DFT results

According to HSE06 hybrid DFT, Ca3CoRhO6 in R-3c has a cell volume per atom of 11.8 Å³/atom. At the r2SCAN+rVV10 level, Li2InAlTe4 in I-4 shows a cell volume per atom of 31.1 Å³/atom. At the r2SCAN meta-GGA level, Mg2Cd3TeS4 in C2, monoclinic shows a cell volume per atom of 26.1 Å³/atom. At the r2SCAN+rVV10 level, La2Si3O9 in P63/m, hexagonal shows a cell volume per atom of 14.2 Å³/atom. According to r2SCAN meta-GGA, NaSrP in F-43m, cubic has a cell volume per atom of 29.1 Å³/atom. According to r2SCAN+rVV10, In3GaAs4 in P-43m, cubic has a cell volume per atom of 28.7 Å³/atom. At the r2SCAN meta-GGA level, CaAu6Bi2 in P3m1 shows a cell volume per atom of 21.4 Å³/atom. At the r2SCAN meta-GGA level, Mg2PN3 in Cmc21, orthorhombic shows a cell volume per atom of 10.8 Å³/atom. In experiments on it, the volume is 10.87 Å³/atom (diffraction). According to r2SCAN meta-GGA, L12 Fe3Ge has a cell volume per atom of 12.3 Å³/atom. When Fe3Ge (P63/mmc) is measured, the volume is 12.21 Å³/atom (diffraction). According to r2SCAN+rVV10, CuGaTeS in Cc, monoclinic has a cell volume per atom of 22.3 Å³/atom. At the r2SCAN+rVV10 level, La4SbSe3 in I4/mmm, tetragonal shows a cell volume per atom of 29.9 Å³/atom. At the r2SCAN meta-GGA level, HfCuSi in Pnma, orthorhombic shows a cell volume per atom of 15.0 Å³/atom. According to r2SCAN meta-GGA, Ba3ZrNb2O9 in P-3m1, trigonal has a cell volume per atom of 14.1 Å³/atom. According to r2SCAN meta-GGA, Fe3Ge2 in R-3m, rhombohedral has a cell volume per atom of 13.8 Å³/atom. At the r2SCAN meta-GGA level, Th3Bi2N2 in C2/m, monoclinic shows a cell volume per atom of 25.7 Å³/atom. At the r2SCAN meta-GGA level, HfCoGa2 in I4mm shows a cell volume per atom of 14.8 Å³/atom. Measurements on HfCoGa2 (I4mm) find a volume of 15.17 Å³/atom (diffraction). At the r2SCAN meta-GGA level, SrIr2P2 in P3221 shows a cell volume per atom of 18.6 Å³/atom. According to r2SCAN+U, Sr2CuF6 in Cmce has a cell volume per atom of 13.3 Å³/atom. Measurements on it find a volume of 14.88 Å³/atom (diffraction). At the r2SCAN meta-GGA level, NiPt8 in I4/mmm shows a cell volume per atom of 14.9 Å³/atom. According to r2SCAN meta-GGA, InGaAl2O6 in C2/c, monoclinic has a cell volume per atom of 11.6 Å³/atom. According to r2SCAN meta-GGA, Ni4Rh in I4/mmm, tetragonal has a cell volume per atom of 11.3 Å³/atom. According to r2SCAN meta-GGA, ScTi3N4 in R-3m, rhombohedral has a cell volume per atom of 9.9 Å³/atom. According to r2SCAN meta-GGA, Ti2TlC MAX phase has a cell volume per atom of 15.3 Å³/atom. According to r2SCAN meta-GGA, PdAg2 in P-3m1, trigonal has a cell volume per atom of 16.4 Å³/atom. According to r2SCAN0, chalcopyrite BeSiAs2 in I-42d has a cell volume per atom of 18.7 Å³/atom. According to r2SCAN meta-GGA, chalcopyrite ZnGeP2 in I-42d, tetragonal has a cell volume per atom of 19.9 Å³/atom. Experimentally, it has a volume of 20.05 Å³/atom (diffraction). According to r2SCAN meta-GGA, BaZn(BO3)F in P-6, hexagonal has a cell volume per atom of 13.6 Å³/atom. Experimentally, BaZn(BO3)F (P-6) has a volume of 13.59 Å³/atom (diffraction). According to r2SCAN+rVV10, CsSc2Cl7 in P21/m, monoclinic has a cell volume per atom of 27.6 Å³/atom. At the r2SCAN meta-GGA level, SrGe6N8 in Imm2 shows a cell volume per atom of 13.6 Å³/atom. According to r2SCAN meta-GGA, MnGaGe in P4/nmm, tetragonal has a cell volume per atom of 16.2 Å³/atom. According to r2SCAN meta-GGA, CaLaNi in Cmcm, orthorhombic has a cell volume per atom of 29.5 Å³/atom. According to r2SCAN meta-GGA, MnGe in P63/mmc has a cell volume per atom of 16.3 Å³/atom.